Calculated properties

- CrV2WN4 (No. 187), substitutional oxygen on the nitrogen site (next to 3 V and 3 W), on 1 of 16 sublattice sites: DFT (r2SCAN) unit-cell parameter a 2.765 Å, c 10.71 Å, mean distance between the dopant and its 6 nearest neighbours 2.146 Å, change in average atomic volume 0.227 %
- MgSc2Pd3 (No. 164): MACE-MPA-0 (machine-learned potential) enthalpy of formation -0.86 eV/atom
- Ag2Pt2AlGa (No. 6): AM05 (remark: doubtful: it includes the strain energy of another functional's geometry) ΔE_mix vs. Pmc21 Ag4AlGa and Pmc21 Pt4AlGa -63.27 meV atom⁻¹
- Ti2IrPtCu2Al2 (No. 115), substitutional silicon on the aluminum site, on 1 of 8 sublattice sites: DFT-PBEsol substitutional energy 0.35 eV
- BaMnAs2O8 (No. 12), neutral interstitial hydrogen, supercell size: 36 atoms, reference: pure elements: DFT (r2SCAN) (remark: not the ground state) E_form -0.36 eV
- CsBeCl3 (No. 12), (110) surface plane, 7.0 Å thick film: TASK VBM depth below vacuum 6.88 eV
- Sr8AuP5 (No. 82): DFT-PBEsol calculated max. energy gap near EF 1.012 eV, calculated energy of the lowest unoccupied state relative to the highest occupied state 1.012 eV
- cubic BaFeO3 (No. 221): DFT (r2SCAN) unit-cell parameter a 3.938 Å; vs experiment: a = 3.97 Å (cubic perovskite, powder)
- BaCF (No. 12), substitutional boron on the carbon site, on 1 of 8 sublattice sites: PBE0 calculated max. energy gap near EF 3.147 eV, calculated energy of the lowest unoccupied state relative to the highest occupied state 3.147 eV, net μ_spin per cell 1 μ_B, maximum site-projected spin moment 0.183 μ_B
- Mo2P3As (No. 8), (010) surface plane, 4.7 Å thick film: BEEF-vdW average DOS within approximately ±0.2 eV of the Fermi level 0.667 states/eV per atom
- MgIrZn, (110)-oriented film, roughly 9 Å in thickness, outermost Mg sites occupied by Cd: hybrid DFT (HSE06) calculated band gap Eg 0.00 eV
- FeIr2Pd (R-3m): DFT-PBEsol longitudinal wave velocity of the polycrystalline aggregate 5.330 km s⁻¹, shear sound speed (polycrystalline) 2.957 km s⁻¹, θD^el 412.3 K
- MnNbO4 (No. 119), (100) surface plane, 3.9 Å thick film: DFT-PBEsol net spin moment 0.67 μ_B/atom
- Ti2GaC MAX phase, (10-10) surface plane, 10.5 Å thick film: hybrid DFT (HSE06) (remark: doubtful: it includes the strain energy of another functional's geometry) surface energy per unit area 2.88 J/m2
- LaScPt2Ge2 (No. 164): DFT-PBEsol C33 162.3 GPa, C44 47.78 GPa, Poisson's ratio (Hill) 0.302, longitudinal wave velocity of the polycrystalline aggregate 4.409 km s⁻¹, shear sound speed (polycrystalline) 2.349 km s⁻¹, θD^el 291.0 K
- MgZr2Pt (No. 99), (110) surface plane, 7.0 Å thick film: r²SCAN+SOC average DOS within approximately ±0.2 eV of the Fermi level 0.871 states/eV per atom
- Mg3Y3IrPt2 (No. 189), (10-10) surface plane, 18.9 Å thick film: SG4 (remark: doubtful: it includes the strain energy of another functional's geometry) surface energy per unit area 1.32 J/m2
- PdAgSn2, (11-20)-oriented film, roughly 10 Å in thickness, outermost Sn sites occupied by Bi: DFT (r2SCAN) vacuum work function 4.36 eV
- fergusonite gadolinium tantalate (No. 15), substitutional lead on the tantalum site, on 1 of 4 sublattice sites: DFT (r2SCAN) calculated max. energy gap near EF 2.917 eV, calculated energy of the lowest unoccupied state relative to the highest occupied state 0.035 eV
- BaNi3Ga2 (No. 2), (001) surface plane, 13.9 Å thick film: HSEsol calculated band gap Eg 0.00 eV
- CoCu (P3m1), Fe substituting for Co (site 5 of 7), 14.3% Fe: DFT-PBEsol unit-cell parameter a 2.474 Å, c 28.84 Å, mean distance between the dopant and its 12 nearest neighbours 2.500 Å, change in average atomic volume 0.500 %
- Sc2IrAl (No. 123), (110) surface plane, 9.3 Å thick film: DFT (r2SCAN) vacuum work function 4.01 eV
- Ca2CdSbBi (No. 36), (100) surface plane, 7.0 Å thick film: DFT-PBEsol calculated Eg (direct) 0.339 eV
- Cu4Mg2SiGeSe8 (Amm2): hybrid DFT (HSE06) crystal density 4.772 g/cc, mean nearest-neighbour (NN) spacing 2.389 Å, unit-cell parameter a 8.082 Å, unit-cell edge length b 8.078 Å, c 11.04 Å, mean interatomic distance between selenium and its 4 nearest neighbouring atoms 2.450 Å